First-principles data

We ran MS1 on InAl5As3Bi3 (P3m1, #156) and found that its ΔHf is -0.17 eV/atom. When MgZnSSe (Pm, #6) (under biaxial strain of +1.6% in the (001) plane, other dimensions fixed) is calculated with DFT (PBEsol), the strain energy is 4.649 meV/atom and the average in-plane stress (tensile positive) is 2.132 GPa. When Ti2Ni4SnGa (P4/mmm) is calculated with DFT (PBEsol), the electronic density of states near the Fermi level (within about 0.2 eV) is 0.871 states/eV per atom, the G_Hill is 51.98 GPa, the Hill-averaged Young's modulus is 141.5 GPa, the elastic stiffness c11 is 262.8 GPa, the elastic stiffness c12 is 105.8 GPa and the elastic stiffness c13 is 146.8 GPa. When zirconium molybdenum oxide (ZrMo2O8) (C2/m, #12) is calculated with vdW-DF-cx, the CBM effective mass is 0.96 m_0. We ran HSE12s on TaW6Mo intermetallic (P4/mmm, #123) and found that its electronic density of states near the Fermi level (within about 0.2 eV) is 0.304 states/eV per atom. When Co3Au3Sn2 intermetallic (Pm, #6) (-2% uniaxial strain parallel to [010]) is calculated with HSE06 hybrid DFT, the calculated energy gap is 0.00 eV. When BaSrTiSe4 (P21/m) is calculated with DFT (PBEsol), the ΔHf is -1.64 eV/atom. When NbIr2Co intermetallic (Amm2, #38) is calculated with DFT (PBEsol), the ΔHf is -0.48 eV/atom. When cesium iron fluoride (CsFeF6) (R-3, #148) is calculated with WC, the average volume per atom is 16.6 Å^3/atom. In the lab, RbF (Fm-3m) shows a volume of 22.43 Å³/atom (diffraction). We ran DFT-LDA on B1 RbF and found that its average volume per atom is 20.3 Å^3/atom. When Cu4Mg2SiGeS8 (Amm2, #38) is calculated with SevenNet-l3i5 (machine-learned potential), the ΔHf is -0.66 eV/atom. We ran HSE06 hybrid DFT on Ba2MgS2Br2 (I4/mmm, #139) (+1.2% isotropic strain within the (001) plane) and found that its calculated energy gap is 3.55 eV. When Mg4HgS2Te3 (Cm, #8) (with the lattice vectors of Cd4HgS2Te3) is calculated with SCAN0, the calculated smallest valence-to-conduction band gap at the same k-point is 2.770 eV. We ran r2SCAN+D3(BJ) on cesium uranium oxide (Cs2UO4) (I4/mmm, #139) (+1.5% isotropic strain within the (001) plane) and found that its average volume per atom is 20.8 Å^3/atom. When zirconium titanium nitride (ZrTiN2) (C2/m, #12) (-1.5% uniaxial strain parallel to [100]) is calculated with DFT (PBEsol), the average volume per atom is 10.6 Å^3/atom. When KAlSeTe (P21) is calculated with LAK (remark: doubtful: it includes the strain energy of another functional's geometry), the ΔHf is -1.06 eV/atom. We ran PET-OMat-S (machine-learned potential) on Zr4Ti3Al5V4 intermetallic (I4mm, #107) and found that its average volume per atom is 17.2 Å^3/atom. When Bi4S3Te3 (R3m, #160) is calculated with DFT-LDA (remark: doubtful: it includes the strain energy of another functional's geometry), the ΔHf is -0.33 eV/atom. When SrNiMnGe2 (I-4m2) (on the lattice of SrPdMnGe2) is calculated with vdW-DF, the net magnetic moment μ is 0.59 μB per atom. We ran HSE12 on MnFeCo3PtNi2 (P2/m) (+3.6% biaxial strain in the (001) plane, other dimensions held) and found that its net magnetic moment μ is 1.93 μB per atom. We ran r2SCAN+D3(BJ) on C8H6N2O2S4 (P-1, #2) and found that its calculated energy gap is 1.29 eV. When CoNi4Cu4In3 intermetallic (P3m1, #156) (under 3 GPa pressure) is calculated with HISS, the net magnetic moment μ is 0.24 μB per atom. When MgHgCdTe3 (P3m1) is calculated with PBE0@PBE, the calculated energy gap is 1.65 eV. When lead manganese sulfide (PbMn5S6) (P3m1, #156) is calculated with DFT (PBEsol), the ΔHf is -0.35 eV/atom.